PBEsol+D3(BJ) run on ordered Na0.5Li0.5AgIn2S4 (C2, #5), (001) biaxial strain, ε = +4.5% (remark: doubtful: it includes the strain energy of another functional's geometry) finished: energy relative to the unstrained cell = 28.17 meV/atom
GFN1-xTB (tight binding) run on wurtzite CuCl, (0001) biaxial strain, ε = +1.5% finished: volume = 21.2 Å³/atom; vs measured: unstrained CuCl (P63mc): volume 21.25 Å³/atom (diffraction)
DFT (LDA) run on Ge2Au2Te5 (P-3m1) (remark: doubtful) finished: density of states within about 0.2 eV of the Fermi level = 0.406 states/eV per atom
DFT-PBEsol run on Zr3GeO8 (Pmmm, #47) (remark: doubtful) finished: hole mass (harmonic mean over directions) = 1.036 m_e
GFN1-xTB (tight binding) run on GeSi11 (Cm, #8) finished: volume = 22.2 Å³/atom
DFT-r2SCAN run on HfSiS (P4/nmm) finished: shear modulus (Hill average) = 98.36 GPa, Young's modulus (Hill average) = 239.3 GPa, elastic constant C11 = 271.2 GPa, elastic constant C12 = 81.03 GPa, elastic constant C13 = 81.66 GPa, elastic constant C33 = 236.5 GPa
PBE+U run on Fe2MoO4 (Imma, #74) finished: lattice constant a = 6.068 Å, lattice constant b = 6.270 Å, lattice constant c = 8.775 Å
r2SCAN+D3(BJ) run on ordered In0.5Ga0.5Se0.5Te0.5 (R3m, #160) (remark: doubtful: it includes the strain energy of another functional's geometry) finished: formation energy = -0.54 eV/atom
PBE+D3(BJ) run on TiS2 (P-3m1, #164) finished: volume = 17.9 Å³/atom; vs measured: volume 19.14 Å³/atom (diffraction)
PET-OMat-S (machine-learned potential) run on SrInP (P-6m2) finished: formation energy = -0.47 eV/atom
vdW-DF-cx run on ZrS2 (Fm-3m) (remark: without LO-TO splitting) finished: highest zone-center phonon frequency = 271 cm-1; vs measured: ZrS2 (P-3m1): highest zone-centre phonon 335 cm⁻¹ (Raman at room temperature)
DFT-PBE run on HfSe2 (P4_2/nmc, #137) finished: formation energy = -1.02 eV/atom
PET-OMAD-S (machine-learned potential) run on YZn3PAs2 (P-6m2, #187) finished: lowest optical phonon at the zone centre (negative if imaginary) = 28.90 cm⁻¹
DFT-PBE run on YInN2 (R-3m, #166) finished: hole mass (harmonic mean over directions) = 0.441 m_e, shear modulus (Hill average) = 89.95 GPa, Young's modulus (Hill average) = 226.3 GPa, elastic constant C11 = 299.7 GPa, elastic constant C12 = 94.40 GPa
DFT-PBE run on MgZn5S6 (Cm, #8), under 8 GPa finished: longest distance from Mg to its first shell of neighbours = 2.369 Å, change in volume = -9.296 %
DFT-PBEsol run on LiBO2 (P21/c), -2.25% uniaxial strain along [001] finished: energy relative to the unstrained cell = 0.983 meV/atom, uniaxial stress, positive in tension = -0.947 GPa
PET-OMat-S (machine-learned potential) run on ordered Ge0.5Si2Sn0.5C2 (P3m1, #156) finished: formation energy = 0.28 eV/atom
DFT-PBE run on TiMoCoAu (P4mm) finished: volume = 15.0 Å³/atom
DFT-PBE run on TiWAl2 (P4/mmm, #123) finished: Drude plasma energy (mean over directions) = 4.886 eV, Drude plasma energy (in the basal plane) = 4.668 eV, Drude plasma energy (along c) = 5.294 eV, resistivity times mean free path, ρλ (mean over directions) = 10.81 10⁻¹⁶ Ω m², resistivity times mean free path, ρλ (in the basal plane) = 11.13 10⁻¹⁶ Ω m², resistivity times mean free path, ρλ (along c) = 10.23 10⁻¹⁶ Ω m²
DFT-PBEsol run on MnCoNi6 (R-3m, #166) finished: lattice constant a = 3.929 Å, lattice constant c = 19.24 Å, density = 9.026 g/cm³, mean distance to the nearest neighbour = 2.393 Å
DFT-PBE run on ordered Ga0.5Al0.5As0.5Sb0.5 (P3m1, #156), [1-100] axis strained uniaxially by +1.2% (remark: without LO-TO splitting) finished: highest zone-center phonon frequency = 342 cm-1
LAK run on Hf2ZrNbO8 (Cmmm, #65) (remark: doubtful: it includes the strain energy of another functional's geometry) finished: formation energy = -3.58 eV/atom
DFT-r2SCAN run on AuCuAl (P3m1), at 9 GPa finished: volume = 14.1 Å³/atom
vdW-DF-cx run on BaSe3 (P-42_1m, #113), (001) biaxial strain, ε = +2.25% finished: lowest optical phonon at the zone centre (negative if imaginary) = 54.34 cm⁻¹